According to r²SCAN, CaMn2Ga9 (P6/mmm, hexagonal) has a volume of 17.6 Å^3/atom.
At the r²SCAN level, Gd6MnSi2S14 (P3, trigonal) shows a volume of 21.2 Å^3/atom.
At the r²SCAN level, RuCu2Al3 (P4/mmm) shows a volume of 13.1 Å^3/atom.
According to r²SCAN, Hf3Pt12Ga (P4/mmm) has a volume of 15.8 Å^3/atom.
According to r2SCAN+U, ZnNiTiO4 (Imma, orthorhombic) has a volume of 10.6 Å^3/atom.
According to r²SCAN, Cs3LaU2O9 (P-3m1) has a volume of 17.7 Å^3/atom.
According to r2SCAN+U, MgFe11O18 (P1, triclinic) has a volume of 10.1 Å^3/atom.
At the r2SCAN+rVV10 level, GeNbTe4 (Cmc2_1, orthorhombic) shows a volume of 28.2 Å^3/atom.
According to r2SCAN+rVV10, C18H16AuCl2N2P (P-1, triclinic) has a volume of 11.0 Å^3/atom.
According to r²SCAN, Mg5Zn2In4 (Pbam, orthorhombic) has a volume of 21.1 Å^3/atom.
At the r2SCAN+rVV10 level, RbAgUSe3 (Cmcm, orthorhombic) shows a volume of 28.4 Å^3/atom. In experiments on it, the volume is 28.27 Å³/atom (153 K, diffraction).
At the r²SCAN level, YbPt3 (Pm-3m, cubic) shows a volume of 16.9 Å^3/atom. In experiments on it, the volume is 16.99 Å³/atom (diffraction).
At the r2SCAN+rVV10 level, La6As2PTe3 (C2/m, monoclinic) shows a volume of 31.2 Å^3/atom.
At the r²SCAN level, SrMg6Ag4 (P-6m2, hexagonal) shows a volume of 22.1 Å^3/atom.
According to r²SCAN, CsNp3O9 (P6/mmm) has a volume of 17.5 Å^3/atom.
According to r2SCAN+U, ErMnO3 (P63cm) has a volume of 12.1 Å^3/atom. In experiments on it, the volume is 12.32 Å³/atom (293 K, diffraction).